DFT results

Experiment gives CuO (C2/c) a volume of 10.13 Å³/atom (diffraction).
Task: estimate the GGA-PBEsol result for hexagonal cupric oxide [P63mc].
Answer: atomic volume 11.0 A^3/atom

Q: What does r²SCAN give for tetragonal Ba2YCu3O8 [P4/mmm] (under 8 GPa)?
A: The DOS near E_F (about ±0.4 eV) is 0.407 states/eV per atom.

Q: What does GGA-PBE give for cubic CuRu [Pm-3m]?
A: The atomic volume is 13.0 A^3/atom.

In experiments on LaHfNO2 (Pnma) at ambient pressure, the band gap is 3.35 eV.
Task: estimate the GGA-PBE result for orthorhombic LaHfNO2 [Pmma] (under 3 GPa).
Answer: computed minimum direct band gap 1.228 eV

When InN (F-43m) is measured, the highest zone-centre phonon is 457 cm⁻¹ (film, Raman scattering).
Task: estimate the PW91 result for wurtzite indium nitride [P63mc] (remark: without LO-TO splitting).
Answer: highest-frequency Γ mode without LO–TO splitting 529 1/cm

Task: estimate the HSE06 result for a sheet of CdBiSbTe4.
Answer: CBM depth below vacuum 4.23 eV

Task: estimate the MACE-MPA-0 (machine-learned potential) result for tetragonal AgCoAl [I4mm] ((001) biaxial strain, ε = +1.5%) (remark: without LO-TO splitting).
Answer: highest-frequency Γ mode without LO–TO splitting 267 1/cm

Q: What does GGA-PBEsol give for orthorhombic AuCuO [Cmme]?
A: The density ρ is 10.34 g/cm3, the mean NN distance is 1.902 Å, the cell parameter a is 6.126 Å, the lattice parameter b is 6.808 Å, the unit-cell edge length c is 4.260 Å and the average distance from the Au site to its 2 nearest neighbors is 2.038 Å.

Task: estimate the GGA-PBEsol result for monoclinic Ga3Al2BN6 [Cm].
Answer: E_form -0.86 eV per atom

Experimentally, unstrained TiAl (P4/mmm) has a density of 3.8 g/cm³ (stoichiometric binary).
Task: estimate the GGA-PBE result for hexagonal titanium aluminide [P-6m2] ((0001) biaxial strain, ε = -1%).
Answer: cell parameter a 2.854 Å, unit-cell edge length c 4.673 Å, density ρ 3.771 g/cm3, mean NN distance 2.854 Å, shortest Ti nearest-neighbour distance 2.854 Å and distance from Ti to its farthest first-shell neighbor 2.859 Å

Measurements on unstrained Ta2O5 (Pmmm) find a volume of 12.73 Å³/atom (diffraction).
Q: What does GGA-PBE give for Ta2O5 [Cmmm] (+1.5% uniaxial strain along [100])?
A: The atomic volume is 14.2 A^3/atom.

When unstrained ZnSe (wurtzite, P63mc) is measured, a = 4 Å (metastable phase) and the density is 5.26 g/cm³ (300 K).
Task: estimate the GGA-PBEsol result for wurtzite zinc selenide ((0001) biaxial strain, ε = -0.75%).
Answer: cell parameter a 3.950 Å, unit-cell edge length c 6.570 Å, density ρ 5.401 g/cm3, mean NN distance 2.431 Å, shortest Zn nearest-neighbour distance 2.431 Å and distance from Zn to its farthest first-shell neighbor 2.442 Å

Task: estimate the WC result for orthorhombic TaNbP2 [Pmmn] (remark: doubtful: it includes the strain energy of another functional's geometry).
Answer: E_form -0.65 eV per atom

Q: What does GGA-PBEsol give for orthorhombic TiTaNb2Co4 [Amm2] ([001] axis strained uniaxially by -0.8%)?
A: The distance from Ti to its farthest first-shell neighbor is 2.846 Å and the strain averaged over the two transverse directions is 0.304 %.

Experiment gives Mg0.25Zn0.75O (alloy, wurtzite, P63mc) a band gap of 3.8 eV (film, 300 K, optical absorption).
Task: estimate the r²SCAN result for MgZn3O4 [Pmm2] (at 5 GPa).
Answer: computed minimum direct band gap 1.770 eV

Q: What does r²SCAN give for orthorhombic Hf2GeSiO8 [Imm2]?
A: The orientationally averaged effective hole mass (harmonic average) is 1.702 m₀.

Task: estimate the PET-MAD-S 1.6 (machine-learned potential) result for tetragonal Cs2SnGeCl6 [P4/mmm] (remark: without LO-TO splitting).
Answer: highest-frequency Γ mode without LO–TO splitting 236 1/cm

Q: What does GGA-PBE give for trigonal CdZnO2 [P3m1] ((0001) biaxial strain, ε = -1.2%) (remark: doubtful: so small a gap may close between the k-points)?
A: The computed electronic band gap is 0.06 eV.

Q: What does LDA give for tetragonal KTlTeCl6 [P42/mmc] (under 3 GPa)?
A: The ΔV/V_0 is -8.398 %.

Task: estimate the GGA-PBE result for orthorhombic In2PAs [Pmn21].
Answer: distance from In to its farthest first-shell neighbor 2.669 Å

Q: What does GGA-PBE give for rhombohedral Ru2Nb3N5 [R-3m] (under 9 GPa)?
A: The cell parameter a is 3.188 Å, the unit-cell edge length c is 34.44 Å, the density ρ is 9.053 g/cm3, the mean NN distance is 2.139 Å, the shortest N nearest-neighbour distance is 2.078 Å and the distance from N to its farthest first-shell neighbor is 2.230 Å.

Task: estimate the GGA-PBEsol result for trigonal Zn2HgSeTe2 [P3m1].
Answer: E_form -0.33 eV per atom

Task: estimate the MEAM (force field) result for tetragonal Mn5Co3 [I4/mmm].
Answer: atomic volume 11.7 A^3/atom

Q: What does GFN1-xTB (tight binding) give for monoclinic WTi2Se6 [C2/m] (remark: doubtful: it relaxed to a cell whose proportions differ from the given one's by over 8%)?
A: The B_0 is 46 GPa.